First-principles data

Crystal	Symmetry	Functional	Remark	Bulk modulus B [GPa]	measured
CsKH₆SnO₆	R3	MACE-MPA-0 (machine-learned potential)	-	25	-
MnFe₂Ni₃	Pmmm	MEAM (force field)	-	174	-
Sc5InN6	C2/m	DFT-PBEsol	-	207	-
Fe₂PtPd	Pmmm	DFT-PBEsol	-	212	-
zinc-blende ZnO	-	SevenNet-0 (machine-learned potential)	-	129	ZnO (wurtzite, P63mc): bulk modulus 142.6 GPa (x-ray diffraction under pressure)
Ga₂AsBr	Pmn2₁	MACE-MPA-0 (machine-learned potential)	doubtful: it relaxed to a cell whose proportions differ from the given one's by over 8%	22	-
Co₂IrPtNi₄Si₈	Pm	GFN1-xTB (tight binding)	doubtful: it relaxed to a cell whose proportions differ from the given one's by over 8%	126	-
Mg2ZnCdW4O16	C2	MACE-MPA-0 (machine-learned potential)	-	122	-
ordered Hg₀.₅Zn₀.₅S	P3m1	PET-OMat-S (machine-learned potential)	-	58	-
perovskite barium stannate	-	rigid-ion Morse (force field)	-	154	bulk modulus 146 GPa (cubic, ceramic)
Al₃P₂As	Imm2	DFT (LDA)	-	85	-
Cd₄Hg₂S₃Se₃	P3m1	DFT-PBE	-	48	-